compound, space group, case, theory, remark, result, measured
ordered Cd0.5Zn0.5O, "R3m, no. 160", -, DFT-r2SCAN, -, cell volume per atom 13.9 A^3/atom, -
Sb8Se3Te, P3m1, -3.6% biaxial strain in the (0001) plane, DFT-r2SCAN, -, length of lattice vector a 4.011 Å; lattice constant c 25.28 Å; ρ 6.311 g/cm3; nearest-neighbor distance averaged over all atoms 2.864 Å; minimum first-shell distance around Te 2.983 Å; longest Te bond length in the first coordination shell 3.858 Å, -
AgCuI2, P3m1, -, DFT-HSE06, -, calculated min. direct gap 2.498 eV, -
Li4Rh2MgPb, R3m, -, MACE-MPA-0 (machine-learned potential), without LO-TO splitting, maximum zone-center phonon frequency (no LO-TO splitting) 369 cm-1, -
Li4AgI5 (lithium silver iodide), "I4/mmm, no. 139", -, PET-MAD-S 1.6 (machine-learned potential), -, incompressibility 25 GPa, -
TiCl2Br2, "Cmmm, no. 65", -, PBE+D3(BJ), -, ρ 2.622 g/cm3; nearest-neighbor distance averaged over all atoms 2.403 Å; length of lattice vector a 4.816 Å; unit cell dimension b 15.27 Å; lattice constant c 4.800 Å; mean distance between the chlorine site and the 2 closest atoms 2.404 Å, -
ScInN2, P-6m2, +2.4% uniaxial strain along [0001], DFT-PBEsol, -, cell volume per atom 14.1 A^3/atom, -
indium arsenide, -, -, r²SCAN+D4, -, cell volume per atom 28.2 A^3/atom, volume = 27.79 Å³/atom (diffraction)
CsLiSO, "P3m1, no. 156", -, revPBE, -, calculated min. direct gap 1.128 eV, -
HfZr2Ta3N6 (hafnium zirconium tantalum nitride), "Pmm2, no. 25", "+1% biaxial strain in the (010) plane, other dimensions held", DFT-PBE, -, density of states N(E) averaged over approximately EF ± 0.4 eV 0.367 states/eV per atom; elastic strain energy 4.783 meV atom⁻¹; mean biaxial stress (tension positive) 6.453 GPa, -
ordered GaP0.4As0.4Sb0.2, "Cm, no. 8", -3% biaxial strain in the (001) plane, MACE-MPA-0 (machine-learned potential), -, cell volume per atom 22.7 A^3/atom, -
PbSnBr2I2, "Pm, no. 6", +0.8% biaxial strain in the (001) plane, rev-vdW-DF2, doubtful, hole eff. mass (directional harmonic avg.) 2.035 mₑ, -
ordered Ge0.25Sn0.75S1.25Se0.75, "Pm, no. 6", -, PBE0@PBE, -, calculated min. direct gap 1.868 eV, -
chromium tantalate, "Cmmm, no. 65", -, DFT-PBE, -, isotropic shear modulus μ (Hill approximation) 103.0 GPa; E_Hill 266.2 GPa; largest local magnetic moment (spin contribution) 2.784 Bohr magnetons; isotropic Poisson ratio (VRH) 0.292; longitudinal wave velocity of the polycrystalline aggregate 6.877 km/s; transverse elastic wave velocity in the polycrystal 3.729 km/s, "CrTaO4 (alloy, P42/mnm): shear modulus = 107 GPa, Young's modulus = 268 GPa"
PbHgZn3S5 (lead mercury zinc sulfide), "R3m, no. 160", -, DFT-PBEsol, -, average electron effective mass 0.61 mₑ, -
ordered In0.75Ga0.125Al0.125N, "Pm, no. 6", at 6 GPa, GLLB-SC, -, calculated bandgap 0.81 eV, -
ordered Hf0.25Zr0.5Ti0.25N, "Imm2, no. 44", -, DFT-PBE, -, density of states N(E) averaged over approximately EF ± 0.2 eV 0.292 states/eV per atom, -
ordered Sn0.25Si0.75O2, "R3m, no. 160", -, DFT-r2SCAN, -, cell volume per atom 19.3 A^3/atom, -
Ti2ZrS3Se3, P3m1, +4.5% uniaxial strain along [1-100], DFT (LDA), -, calculated bandgap 0.00 eV, -
HfWS2Se2, "P3m1, no. 156", at 1 GPa, vdW-DF-cx, -, calculated bandgap 0.00 eV, -
PbSc2B2O7, "R32, no. 155", -1% uniaxial strain along [0001], DFT-PBE, -, calculated min. direct gap 4.288 eV, -
cuprostibite (dicopper antimonide), -, +0.75% biaxial strain in the (001) plane, PBE+rVV10L, -, density of states N(E) averaged over approximately EF ± 0.2 eV 0.316 states/eV per atom, -
TaMoN2 (tantalum molybdenum nitride), "P3m1, no. 156", -, DFT-PBE, -, density of states N(E) averaged over approximately EF ± 0.2 eV 0.595 states/eV per atom, -
ordered Mg0.5Cd0.5SnO3, "R3, no. 146", -1% biaxial strain in the (0001) plane, HSE06@PBE, -, calculated min. direct gap 3.518 eV, -